Calculated properties

At the HSE06 level, Magnéli phase tetravanadium heptoxide (on the r2SCAN+U structure) shows a computed Eg of 1.6 eV. As measured, V4O7 (P-1) has a band gap of 0.15 eV.

According to optB86b-vdW, delafossite silver indium oxide has a formation enthalpy of -1.2 eV atom⁻¹.

At the r2SCAN0 level, cesium antimony bromide (Cs3Sb2Br9) (P-3m1, trigonal) shows an atomic volume of 38 Å³/atom. Experimentally, it has a volume of 37.80 Å³/atom (diffraction).

At the B3LYP level, ZnMn2O4 (I41/amd) (remark: in its own antiferromagnetic order) shows a net magnetization of 0.0 μB/atom.

According to PBEsol, perovskite sodium magnesium fluoride (Pnma, orthorhombic) has an atomic volume of 11 Å³/atom. As measured, NaMgF3 (Pnma) has a volume of 11.17 Å³/atom (125 K, diffraction).

At the vdW-DF2 level, cubic barium titanate shows a stiffness matrix element C33 of 256 GPa, a stiffness matrix element C44 of 116 GPa and a stiffness matrix element C66 of 116 GPa. Experiment gives BaTiO3 (Pm-3m) a C44 of 119 GPa (cubic).

According to vdW-DF3-opt2, CsLu7S11 (Cmce, orthorhombic) has an atomic volume of 25 Å³/atom. Experiment gives CsLu7S11 (Cmce) a volume of 25.13 Å³/atom (293 K, diffraction).

According to BLYP, GaV4S8 (F-43m) has an atomic volume of 19 Å³/atom. Experiment gives it a volume of 17.34 Å³/atom (diffraction).

At the HSE06 level, orthorhombic lithium copper vanadate (on the r2SCAN+D4 structure) (remark: on the structure from r²SCAN+D4) shows a clamped-ion dielectric permittivity ε(∞) of 4.26.

At the RPBE level, bismuth zinc oxyborate (Bi2ZnB2O7) (Pba2, orthorhombic) shows a static relative permittivity of 27. In the lab, Bi2ZnB2O7 (Pba2) shows a static permittivity of 18.3 (orthorhombic, single crystal, 298 K, component eps33, constant stress).

According to r2SCAN+D4, orthorhombic perovskite silver niobate (Pbcm, orthorhombic) has an atomic volume of 12 Å³/atom. When it is measured, the volume is 12.15 Å³/atom (292 K, diffraction).

At the r2SCAN0 level, Ca(OH)2 (P-3m1) shows a unit cell dimension a of 3.573 Å and a cell parameter along the c axis of 4.852 Å. As measured, it has a = 3.592, c = 4.906 Å (portlandite).

According to MS2, kesterite copper zinc germanium selenide has an atomic volume of 21 Å³/atom. As measured, Cu2ZnGeSe4 (I-42m) has a volume of 21.73 Å³/atom (diffraction).

At the r2SCANh level, chalcopyrite AgInSe2 (I-42d) shows a computed direct band gap of 0.97 eV. As measured, AgInSe2 (I-42d) has a band gap of 1.2 eV (chalcopyrite, 298 K).

At the LDA level, calcium magnesium orthosilicate olivine shows a formation enthalpy of -3.3 eV atom⁻¹. When it is measured, the formation enthalpy is -540.6 kcal/mol, or -3.349 eV/atom (monticellite, 298 K).

At the LDA level, Li4GeS4 (Pnma) shows a unit cell dimension a of 13.800 Å, a cell length b of 7.589 Å and a cell parameter along the c axis of 5.993 Å. In the lab, Li4GeS4 (Pnma) shows a = 14.034, b = 7.755, c = 6.15 Å (diffraction, on the paper's own axes).

At the MS2 level, D022 niobium trialuminide (I4/mmm, tetragonal) shows a formation enthalpy of -0.4 eV atom⁻¹.

At the RPBE level, NaLiHSiB3O8 (P2_1/c, monoclinic) shows a formation enthalpy of -2.2 eV atom⁻¹.

According to vdW-DF2, Heusler Ni2TiGa has a net magnetization of 0.0 μB/atom.

According to revTPSS, tetragonal dimolybdenum nitride has a formation enthalpy of -0.3 eV atom⁻¹. Experimentally, it has a formation enthalpy of -81.89 kJ/mol (powder, 298 K, combustion calorimetry).

According to rev-vdW-DF2, CeRu4P12 (Im-3, cubic) has an atomic volume of 15 Å³/atom.

At the MS2 level, Rb3Ti3O(PO4)3(P2O7) (Pca2_1, orthorhombic) shows a unit cell dimension a of 18.355 Å, a cell length b of 6.314 Å and a cell parameter along the c axis of 14.838 Å. In the lab, it shows a = 18.297, b = 6.304, c = 14.794 Å (orthorhombic, single crystal, 296.15 K, single-crystal XRD, on the paper's own axes).

At the CAM-B3LYP level, TlCr5Se8 (C2/m) (on the r2SCAN structure) shows a computed Eg of 3.3 eV.

According to r2SCAN, hexagonal YAlO3 (P63/mmc) has an atomic volume of 12 Å³/atom. Experiment gives YAlO3 (P63/mmc) a volume of 12.34 Å³/atom (diffraction).